Computed values

According to vdW-DF2, monoclinic WNiO4 (remark: in its own antiferromagnetic order) has a magnetic moment of 0.00 μB per atom. According to r2SCAN+rVV10, B1 CeS (remark: in its own antiferromagnetic order) has a magnetic moment of 0.00 μB per atom. At the r²SCAN level, monoclinic NbInSr2O6 (P2_1/c) shows an average volume per atom of 13.4 Å³ per atom. When NbInSr2O6 (P21/c) is measured, the volume is 13.35 Å³/atom (diffraction). At the r2SCAN+D4 level, kyawthuite (BiSbO4) shows a maximum phonon frequency at Γ with the non-analytical term correction of 779 cm^-1. According to BLYP, 2H-ZnS has an ε_inf of 5.90. Experiment gives ZnS (phase not stated) an electronic permittivity of 5.1. At the vdW-DF3-opt2 level, monoclinic ICl (P2_1/c) shows an average volume per atom of 32.5 Å³ per atom. As measured, ICl (P21/c) has a volume of 35.72 Å³/atom (diffraction). At the DFT-LDA level, Heusler SnTiCo2 shows an average volume per atom of 13.1 Å³ per atom. When it is measured, the volume is 13.96 Å³/atom (diffraction). According to AFQMC, alpha-SnO (P4/nmm) (at the r²SCAN equilibrium geometry) has an energy of cohesion of 4.51 eV per atom. Experimentally, it has a cohesive energy of 837.1 kJ/mol (enthalpy of atomisation at 298.15 K). At the SCAN level, chalcostibite CuSbS2 shows a computed bandgap energy of 0.91 eV. Measurements on it find an optical gap of 1.5 eV (surface oxidised to antimony oxide, optical measurements). At the GGA-PBE level, α-Fe2O3 shows an E_f of -1.28 eV per atom. Experimentally, it has a formation enthalpy of -824.2 kJ/mol (haematite, 298.15 K). According to GGA-PBEsol, InZr2C MAX phase has an average volume per atom of 17.9 Å³ per atom. At the r²SCAN level, Be2SiO4 (R-3) shows a computed bandgap energy of 6.73 eV. In experiments on Be2SiO4 (R-3), the band gap is 8.5 eV (single crystal, 300 K, estimate from VUV reflection and luminescence excitation spectra). According to r2SCAN+D4, A7 Sb has a bulk modulus B of 38 GPa. Experimentally, it has a bulk modulus of 36.9 GPa (piston displacement). At the optB86b-vdW level, Cs2HgSn3S8 (P212121) shows a unit-cell edge length a of 7.676 Å, a unit-cell edge length b of 12.154 Å and a c-axis length of 18.028 Å. When it is measured, a = 7.667, b = 12.341, c = 17.901 Å (293 K, diffraction, on the paper's own axes). According to r²SCAN, rhombohedral CdCl2 (R-3m) has a unit-cell edge length a of 3.860 Å and a c-axis length of 18.235 Å. In experiments on CdCl2 (R-3m), a = 3.854, c = 17.46 Å (hexagonal). At the GGA-PBEsol level, orthorhombic MnTbO3 (Pnma) shows a maximum phonon frequency at Γ with the non-analytical term correction of 675 cm^-1. At the MS2 level, T′-CuNd2O4 (remark: 4f moments left out) shows a spin moment at the Cu site of 0.54 Bohr magnetons. In the lab, it shows an ordered moment of 0.46 μB (for Cu, neutron scattering). At the revPBE+D3 level, L12 YPd3 (Pm-3m) shows a unit-cell edge length a of 4.045 Å. As measured, it has a = 4.069 Å. According to DFT-LDA, zircon-type VLuO4 (remark: the highest polar mode's) has a TO phonon wavenumber at the Brillouin zone centre of 846 cm^-1. According to revPBE+D3, MnP-type CrAs has a polycrystalline shear modulus G of 83.5 GPa, an isotropic modulus of elasticity E of 199 GPa, an isotropic transverse contraction ratio of 0.190, a single-crystal elastic constant C11 of 214 GPa, a single-crystal elastic constant C12 of 80.7 GPa and a single-crystal elastic constant C13 of 66.6 GPa. According to PBE0, stage-1 RbC8 has a unit-cell edge length a of 4.946 Å, a unit-cell edge length b of 8.568 Å and a c-axis length of 22.438 Å. Measurements on it find a = 4.94, c = 22.73 Å (KC8 type, on the paper's own axes). According to revTPSS, monoclinic InCl3 (C2/m) has an E_f of -1.16 eV per atom. In the lab, InCl3 (C2/m) shows a formation enthalpy of -128.4 kcal/mol, or -1.392 eV/atom (298 K). According to vdW-DF3-opt2, spinel CdIn2O4 (Fd-3m) has a computed smallest direct gap of 1.01 eV. At the GGA-PBE level, delafossite InCuO2 (R-3m) shows a unit-cell edge length a of 3.359 Å and a c-axis length of 17.469 Å. In experiments on InCuO2 (R-3m), a = 3.29, c = 17.39 Å (3-layer polytype, powder).